compound	space group	case	method	remark	result	experiment
Ba2Cu	Amm2	-	PBEsol	-	density of states within about 0.2 eV of the Fermi level 0.922 states/eV per atom; mean Fermi velocity 3.097 10⁵ m/s; Drude plasma energy (mean over directions) 2.857 eV; resistivity times mean free path, ρλ (mean over directions) 24.25 10⁻¹⁶ Ω m²	-
Au3NbTe4	P-43m	-3% biaxial strain in the (110) plane	r2SCAN0	-	calculated smallest direct gap 2.480 eV	-
CaBiO$_2$Cl	#11	-	LDA	-	energy of formation -2.18 eV per atom	-
Ir$_6$Cu$_3$Mg$_2$Zn	#35	-	SOGGA	-	volume 13.8 Å³ per atom	-
SiBr2Cl	C2/m	at 2 GPa	HSE06+D3	-	volume 28.7 Å³ per atom	-
HfPbO4	Pmmm	-	PBEsol	-	bulk modulus 180 GPa	-
Pb$_4$CGe$_3$	#38	-	PET-OMAD-S (machine-learned potential)	without LO-TO splitting	top optical phonon 687 cm⁻¹	-
β-HfMo$_2$O$_8$	#15	-1% biaxial strain in the (001) plane	r2SCAN	doubtful: two programs disagree under PBEsol	lattice constant b 7.802 Å	HfMo2O8 (C2/c): a = 11.414, b = 7.91, c = 7.439 Å (powder X-ray diffraction, on the paper's own axes)
AlN	F-43m	-	QSGW	-	calculated band gap 5.75 eV	band gap 5.34 eV (zincblende)
skippenite (Bi2Se2Te)	R-3m	at 6 GPa	LDA	-	calculated band gap 0.40 eV	Bi2Se2Te (alloy, R-3m) at ambient pressure: band gap 0.25 eV (ARPES at 10-80 K)
ordered K$_{0.5}$Na$_{0.5}$NbO$_3$	#6	-2.25% biaxial strain in the (001) plane, other dimensions held	r2SCAN	-	mean distance to the nearest neighbour 2.024 Å; shortest distance from Na to its first shell of neighbours 2.473 Å; longest distance from Na to its first shell of neighbours 3.123 Å	-
delafossite AgInO$_2$	#166	-1% uniaxial strain along [11-20]	HSE06	-	lattice constant c 18.92 Å; density 7.177 g/cm³; mean distance to the nearest neighbour 2.106 Å; shortest distance from O to its first shell of neighbours 2.083 Å; longest distance from O to its first shell of neighbours 2.186 Å; mean transverse strain 0.249 %	unstrained AgInO2 (3-layer polytype, R-3m): a = 3.276, c = 18.875 Å (powder X-ray diffraction)
InTiZnGa	#47	-	PBEsol	-	energy of formation -0.26 eV per atom	-
BeTe	#216	+1.5% uniaxial strain along [001], other dimensions held	N12-SX	-	calculated band gap 2.71 eV	unstrained BeTe (zincblende, F-43m): band gap 2.7 eV
ordered Sn$_{0.5}$Ge$_{0.2}$Si$_{0.3}$	#44	-1.6% biaxial strain in the (100) plane	MACE-MPA-0 (machine-learned potential)	-	volume 27.5 Å³ per atom	-
Zr2Zn3In	Pmm2	-	AM05	-	volume 17.9 Å³ per atom	-
CsNbO$_3$	#160	-	r2SCAN	-	mean electronic relative permittivity 4.336; long-wavelength refractive index (mean over directions) 2.082; birefringence (extraordinary less ordinary index) -0.193	-
AsSBr	#2	at 2 GPa	optB88-vdW	-	volume 23.9 Å³ per atom	-
W$_3$Se$_4$Te$_2$	#164	on the lattice of Zr3Se4Te2	r2SCAN	-	density of states within about 0.2 eV of the Fermi level 0.536 states/eV per atom	-
MgMn$_2$Zn$_4$O$_7$	#160	on the lattice of MgCd2Zn4O7	HSE03	-	largest spin moment on one atom 4.286 μB	-
rocksalt ScSe	-	+0.75% biaxial strain in the (110) plane	LDA	-	lowest optical phonon at the zone centre (negative if imaginary) 245.5 cm⁻¹	-
AgInZrTe$_3$	#11	-	LDA	doubtful: it includes the strain energy of another functional's geometry	energy of formation -0.46 eV per atom	-
ordered In$_{0.5}$Ga$_{0.5}$S$_{0.5}$Se$_{0.5}$	#186	-	HSE06+D3(BJ)	-	lowest optical phonon at the zone centre (negative if imaginary) 21.55 cm⁻¹	-
Sr$_3$Ag$_2$Cu$_2$P$_4$	#164	-	AM05	-	calculated band gap 0.00 eV	-
TaNb2P3	Imm2	-	r2SCAN	without LO-TO splitting	top optical phonon 400 cm⁻¹	-
La$_2$YFe$_3$Si$_6$	#12	-	r2SCAN	-	mean distance from Fe to its 6 nearest neighbours 2.331 Å	-
Y$_3$PS$_2$	#164	-	r2SCAN	-	density of states within about 0.4 eV of the Fermi level 0.366 states/eV per atom; highest zone-centre vibration of the computed cell 326.7 cm⁻¹	-
GaAsO3	R3m	-	PBEsol	-	static permittivity 10.1	-
Zr$_3$SiC	#221	-	BEEF-vdW	without LO-TO splitting	top optical phonon 576 cm⁻¹	-
BaZnOPo	#186	-	PBEsol	without LO-TO splitting	top optical phonon 554 cm⁻¹	-
Pd2Si	P4/nmm	-	r2SCAN	-	resistivity times mean free path, ρλ (along c) 36.99 10⁻¹⁶ Ω m²	-
rhombohedral KNbO3	R3m	-	DD-r2SCANH	-	calculated smallest direct gap 5.161 eV	-